Calculated properties

With MACE-MPA-0 (machine-learned potential), we obtain for GaCo6Sc8Ge (I4/mmm) a formation energy of -0.4 eV/atom.
With DFT-PBEsol, we obtain for a (101) thin film of Pt2Hf (approximately 13 Å in thickness, {301}-oriented in the parent tetragonal frame, palladium in place of the outermost platinum) a density of states within about 0.2 eV of the Fermi level of 0.428 states/eV per atom.
Calculations on neutral Si on the B site (SiB) in Fe2YBSi (I4mm) (periodic cell with 25 atoms) with HSE12s yield a density of states within about 0.4 eV of the Fermi level of 0.305 states/eV per atom, a spin polarisation near the Fermi level of -21.54 %, a net spin moment of the cell of 29.81 μB and a largest spin moment on one atom of 3.246 μB.
Calculations on a neutral vacancy on the K sublattice (VK) (14-fold site) in AgK5O2Cl2 (Cmmm) (periodic cell with 30 atoms) with DFT (r2SCAN) yield a mean outward shift of the defect site's first shell of neighbours of 0.080 Å and a largest shift of a host atom of 0.278 Å.
With HSEsol, we obtain for the In3Ti4Hf2 (100) surface (C2/m) (6.9 Å thin film) a work function of 4.1 eV.
With DFT (r2SCAN), we obtain for a W dopant on a vanadium site (W_V) in V2Ti2GeSi (P4mm) (1/8 substitution) a substitution energy of 0.6 eV.
With PBEsol+D3, we obtain for Ga3P2As (P6_3mc) a theoretical widest gap near the Fermi level of 1.002 eV and a theoretical gap between filled and empty levels of 1.002 eV.
With SOGGA, we obtain for Ir3RuNi2Ba3As6 (F222) (remark: doubtful: it includes the strain energy of another functional's geometry) a formation energy of -0.6 eV/atom.
With PET-MAD-S 1.6 (machine-learned potential), we obtain for neutral Sn on the Ti site (SnTi) in SnTi2ZrSe8 (C2/m) (vs. pure elements, 36 atoms/cell) (remark: doubtful: it includes the strain energy of another functional's geometry) a formation energy of 2.8 eV.
With HISS, we obtain for Al5RhRu4 (P4/m) a theoretical band gap of 0.0 eV.
With hybrid DFT (HSE06), we obtain for the Cd2EuSb2 (0001) surface (P-3m1) (7.4 Å thin film) a largest spin moment on one atom of 6.993 μB.
With SevenNet-0 (machine-learned potential), we obtain for the Ni2SrF6 (11-20) surface (P-31m) (7.8 Å thin film) a surface energy of 0.6 J/m2.
Calculations on Cu2SrB2O6 (I4/mcm) with r2SCAN+D3(BJ) (remark: not the ground state) yield a largest spin moment on one atom of 0.671 μB.
With hybrid DFT (HSE06), we obtain for scheelite LuNbO4 (I41/a) a formation energy of -3.3 eV/atom.
With DFT-PBEsol, we obtain for a (110) thin film of Mg3Sr4 (thickness ~9 Å, Ca replacing the outermost Mg atoms) a density of states within about 0.2 eV of the Fermi level of 1.226 states/eV per atom.
With PET-MAD-S 1.6 (machine-learned potential), we obtain for a 2D form of PbFAt (P4/nmm) (1-layer slab) (remark: doubtful: it includes the strain energy of another functional's geometry) a formation energy of -1.7 eV/atom.
Calculations on the cesium peroxide (110) surface (Cmce) (15.9 Å thin film) with hybrid DFT (HSE06) yield an ionization potential of 2.6 eV.
Calculations on the Si3Ge2Sn (100) surface (I-4m2) (H-passivated thin film, t = 4.0 Å) with DFT-PBEsol yield a surface energy relative to the bulk and H2 molecules of 0.245 J/m².
With DFT-PBEsol, we obtain for the NiRh3 (110) surface (Pmmm) (6.5 Å thin film) a surface energy of 2.3 J/m2.
With DFT (r2SCAN), we obtain for a Ga dopant on an In site (GaIn) in InPd2Sb (P-6m2) (1/8 substitution) a lattice constant a of 4.085 Å, a lattice constant c of 5.541 Å, a mean distance from the doped site to its 6 nearest neighbours of 2.626 Å and a change in volume per atom of -1.021 %.
Calculations on a Ti dopant on a vanadium site (Ti_V) in beta-V2BaP4O14 (1/4 substitution) with HSE12s (remark: doubtful) yield a theoretical widest gap near the Fermi level of 2.505 eV.
Calculations on a neutral vacancy on the Si sublattice (VSi) (10-fold site) in Ni3ZrGe2Si2 (Pm) (periodic cell with 32 atoms) with MGGAC (remark: doubtful: a label or description may not fit the structure that was computed) yield a density of states within about 0.4 eV of the Fermi level of 0.456 states/eV per atom.
With HISS, we obtain for the rhodium(III) sulfide (010) surface (Pbcn) (8.9 Å thin film) a theoretical smallest direct gap of 1.022 eV. Experimentally, bulk Rh2S3 (orthorhombic, Pbcn) has a band gap of 0.8 eV (thermal gap).
Calculations on CdO (I4/m) with MACE-MPA-0 (machine-learned potential) yield a volume of 20 Å³/atom. Experimentally, CdO (Fm-3m) has a volume of 12.94 Å³/atom (diffraction).